| Compound | Space group | Case | Theory | Remark | Result | measured |
|---|---|---|---|---|---|---|
| Cd2GeSiP4 | I-4, #82 | - | r²SCAN | - | formation energy from the elements -0.23 eV atom⁻¹ | - |
| NbIrZn | P-62m | (10-10) surface | r²SCAN | - | γ_surf 2.24 J/m^2 | - |
| CdIn4Sb4Se | Cm | - | r²SCAN | - | formation energy from the elements -0.33 eV atom⁻¹ | - |
| CaCuZn3 | Cmcm | - | r2SCAN+rVV10 | - | average volume per atom 17.6 A^3/atom | - |
| PdTc2Ti3 | P-3m1, #164 | - | r²SCAN | - | net magnetization 0.00 μB/atom | - |
| Ca2WO5 | P21/c | - | HSE06 | - | theoretical smallest direct gap 4.24 eV | - |
| MnSrGe | P4/nmm, #129 | - | r²SCAN | - | theoretical density 4.94 g/cm³; decomposition energy (negative if stable) -68 meV atom⁻¹; cohesion energy 3.54 eV atom⁻¹ | - |
| ZnNi9Sr2 | Cmmm, #65 | - | r²SCAN | - | maximum local moment m_max 0.65 μB; net magnetization 0.25 T; magnitude of the spin polarisation P at the Fermi energy 64 %; E(lowest non-FM order) − E(FM) 31 meV per magnetic atom | - |
| ZnCdSi2As4 | I-4, #82 | carriers: holes | PBEsol, with HSE06's band energies | - | mobility of holes along the most favourable axis, computed using full matrix elements 500 cm²/Vs; basal-plane hole mobility (tetragonal, trigonal or hexagonal crystal) 310 cm²/Vs; c-axis hole mobility (tetragonal, trigonal or hexagonal crystal) 500 cm²/Vs; hole weighted mobility μw (mobility × DOS mass^(3/2)) 120 cm²/Vs; hole transport relaxation time τh 92 fs; magnitude of the Seebeck coefficient at a hole concentration of 10¹⁸ cm⁻³ in that model 370 μV K⁻¹ | - |
| LiBaYO3 | Cmcm | - | r2SCAN+rVV10 | - | bulk elastic modulus 103 GPa | - |
| Ti2SiN | P63/mmc, #194 | (10-10) slab, slab: large | the study of adsorption in BEEF-vdW (on RPBE's structures) | - | BEEF-vdW ensemble uncertainty in the H adsorption energy 0.16 eV; BEEF-vdW ensemble uncertainty in the S adsorption energy 0.12 eV; σ_BEEF-vdW(ΔE_ads(H) − ΔE_ads(S)) 0.22 eV | - |
| Ag2BaSiSe4 | I-42m, #121 | - | HSE06 | - | formation energy from the elements -0.93 eV atom⁻¹ | - |
| PbS2 | I4/mcm, #140 | - | HSE06 | - | theoretical smallest direct gap 1.34 eV | - |
| Tb2Cs3Br9 | R-3c, #167 | - | r2SCAN+rVV10 | - | energy cost of the most favourable interchange of two atoms of different species 1.74 eV | - |
| Ta16PdBa7O48 | C2, #5 | ISPIN = 1 | B3LYP | - | theoretical density 6.78 g/cm³ | - |
| HfSiS | P4/nmm | - | r²SCAN | - | net magnetization 0.00 μB/atom | - |
| anti-ThCr2Si2-type BiGd2O2 | - | neutral vacant oxygen site | r2SCAN+rVV10 | - | vacancy-induced Δμ_tot 0.00 μB | - |
| SnZrO4 | Cmmm, #65 | - | HSE06 | - | theoretical smallest direct gap 3.93 eV; theoretical band gap including spin-orbit coupling 3.93 eV | - |
| AlCdSbS | Pna21, #33 | - | r²SCAN | - | formation energy from the elements -0.57 eV atom⁻¹ | - |
| Zr3N4 | Pnma, #62 | - | r²SCAN | - | equilibrium crystal shape (ECS) elongation 1.016; flatness of the equilibrium crystal habit 1.08; proportion of the equilibrium particle surface occupied by the dominant facet type 26 %; Wulff-shape surface energy Σγ_hkl A_hkl/ΣA_hkl 1.76 J/m^2; 5 nm particle formation energy -1.631 eV atom⁻¹; Wulff crystal sphericity 0.94 | - |
| ordered Sr0.5Ca0.5O2 | C2, #5 | (10-1) slab | the study of adsorption in HSE06 (starting from r2SCAN's structures) | - | F adsorption energy (HSE06) 0.78 eV | - |
| Sn5Sr3 | Cmcm, #63 | (111) slab | r²SCAN | - | γ_surf 0.50 J/m^2 | - |
| TiSc2O5 | Cmc21, #36 | - | r2SCAN+U | - | theoretical density 3.62 g/cm³; decomposition energy (negative if stable) -4 meV atom⁻¹ | - |
| TaAsO4 | Pnna, #52 | - | HSE06 | - | theoretical VBM–CBM gap 4.27 eV | - |
| ferroelectric TaLiO3 | R3c, #161 | (11-20) slab | r2SCAN+rVV10 | - | γ_surf 1.71 J/m^2 | - |
| La5C2Cl9 | P-1, #2 | - | r²SCAN | - | average volume per atom 25.0 A^3/atom | volume = 24.48 Å³/atom (diffraction) |
| Mg2Ge3O8 | P63mc, #186 | - | G0W0 from r2SCAN | - | theoretical minimum direct gap minus fundamental gap from G0W0, excluding exciton binding 0.04 eV | - |
| Y4Na5Si4O16F | I-4, #82 | - | r²SCAN | - | average volume per atom 12.0 A^3/atom | - |
| Sn4FeMn | I422, #97 | - | r²SCAN | - | surface energy γ of the lowest-energy face in its most stable termination 0.56 J/m^2; work function of the most stable termination of the lowest-energy surface 4.47 eV | - |
| Ca3CuZr4As8O32 | Fmm2, #42 | - | B3LYP | the magnetic order is undecided | net magnetization 0.02 μB/atom | - |
| NiVGe | Pnma, #62 | (101) slab | r²SCAN | - | work function 4.29 eV | - |
| BiAlCdTe | Pmn21, #31 | - | HSE06 | - | theoretical smallest direct gap 0.78 eV | - |